Simulation summary

At the DFT-PBEsol level, K3Sb2Cl9 (P321, No. 150) (-1.5% biaxial strain in the (0001) plane) shows a V/N of 31 Å³/atom.
According to DFT (r2SCAN), Sn2ZrTiO6 (Pmm2) (+3% uniaxial strain along [010]) has a V/N of 14 Å³/atom.
At the MS2 level, Na2AgInP2 (P-4m2, No. 115) shows a V/N of 21 Å³/atom.
At the PET-OMat-S (machine-learned potential) level, LiNb2AgO6 (R32, No. 155) (-1% uniaxial strain along [0001]) shows a V/N of 12 Å³/atom.
According to PET-OMat-S (machine-learned potential), CuPt-ordered In2PAs (-2% biaxial strain in the (0001) plane) has a V/N of 27 Å³/atom.
According to PET-OMat-S (machine-learned potential), TaNb3As2P2 (Cm, No. 8) has a V/N of 17 Å³/atom.
According to rev-vdW-DF2, CaSn2ZnSe4 (P4mm, No. 99) has a V/N of 26 Å³/atom.
According to MACE-MPA-0 (machine-learned potential), VMnP (P4/nmm, No. 129) has a V/N of 12 Å³/atom.
According to DFT-PBEsol, Fe6CoPdNi2 (P4mm, No. 99) (-3% uniaxial strain along [100]) has a V/N of 11 Å³/atom.
According to PET-OMAD-S+D3(BJ) (machine-learned potential), YSeH (P-6m2, No. 187) (+2.4% uniaxial strain along [11-20]) has a V/N of 16 Å³/atom.
According to DFT (LDA), YGa2AlN4 (Pm, No. 6) has a V/N of 12 Å³/atom.
According to DFT-PBEsol, perovskite YVO3 (Pnma, No. 62) (started as P21/c) has a V/N of 11 Å³/atom. When it is measured, the volume is 11.14 Å³/atom (diffraction).
According to DFT-PBEsol, CsCl-type MnPd (-1% uniaxial strain along [001]) has a V/N of 14 Å³/atom. Experimentally, unstrained MnPd (Pm-3m) has a volume of 15.63 Å³/atom (diffraction).
At the SevenNet-0 (machine-learned potential) level, MnS (R-3m) shows a V/N of 17 Å³/atom. In the lab, MnS (F-43m) shows a volume of 21.95 Å³/atom (diffraction).
At the MACE-MPA-0 (machine-learned potential) level, InGaAl2O6 (Cm, No. 8) (+3% biaxial strain in the (010) plane) shows a V/N of 12 Å³/atom.
According to DFT-PBEsol, AlBN2 (P3m1) (+3% biaxial strain in the (0001) plane) has a V/N of 9 Å³/atom.
At the DFT-PBEsol level, In3GaTe4 (I422, No. 97) (-0.8% uniaxial strain along [001]) shows a V/N of 29 Å³/atom.
At the DFT (LDA) level, CrB4 (Pnnm, No. 58) shows a V/N of 7 Å³/atom. In the lab, CrB4 (Immm) shows a volume of 7.48 Å³/atom (293 K, diffraction).
According to DFT-PBE, rock-salt CdS (Fm-3m) has a V/N of 21 Å³/atom. As measured, CdS (F-43m) has a volume of 24.81 Å³/atom (diffraction).
According to DFT-PBE, Fe6SnAs (P-6m2, No. 187) (-3% biaxial strain in the (0001) plane) has a V/N of 13 Å³/atom.
According to DFT-PBEsol, Pd2Ni2GeSi3 (Pm) (-0.75% biaxial strain in the (010) plane) has a V/N of 14 Å³/atom.
According to DFT (r2SCAN), LuBa2Cu3O6 (P4/mmm, No. 123) (-0.8% biaxial strain in the (001) plane) has a V/N of 14 Å³/atom. Experimentally, unstrained LuBa2Cu3O6 (P4/mmm) has a volume of 14.55 Å³/atom (diffraction).
At the DFT-PBEsol level, Sr2ZrPbO6 (Pmm2) shows a V/N of 15 Å³/atom.
According to PET-OMat-S (machine-learned potential), W3Cr5 (Cmm2) has a V/N of 14 Å³/atom.
According to SevenNet-l3i5 (machine-learned potential), BCT-ZnO (+1% uniaxial strain along [001]) has a V/N of 13 Å³/atom. As measured, unstrained ZnO (P63mc) has a volume of 11.90 Å³/atom (293 K, diffraction).
According to DFT-PBEsol, Ta3Zr2NbN3 (Cm) (+1.5% biaxial strain in the (001) plane) has a V/N of 14 Å³/atom.
According to AM05, BaMg2P2 (P-3m1, No. 164) (+2.4% biaxial strain in the (10-10) plane) has a V/N of 26 Å³/atom.
According to DFT-PBE, half-Heusler LuNiBi (F-43m, No. 216) has a V/N of 22 Å³/atom.
At the PET-MAD-S 1.6 (machine-learned potential) level, Nb2CN (R-3m, No. 166) shows a V/N of 11 Å³/atom.
According to PBE+D3(BJ), Sb2SSeI2 (Pmn21, No. 31) (-1.2% uniaxial strain along [010]) has a V/N of 30 Å³/atom.
At the PET-OMat-S (machine-learned potential) level, RhCuAl4 (P4/mmm, No. 123) (at 10 GPa) shows a V/N of 15 Å³/atom.
According to SevenNet-l3i5 (machine-learned potential), Nb (+2% biaxial strain in the (001) plane) has a V/N of 19 Å³/atom. Measurements on unstrained Nb (Im-3m) find a volume of 18.07 Å³/atom (diffraction).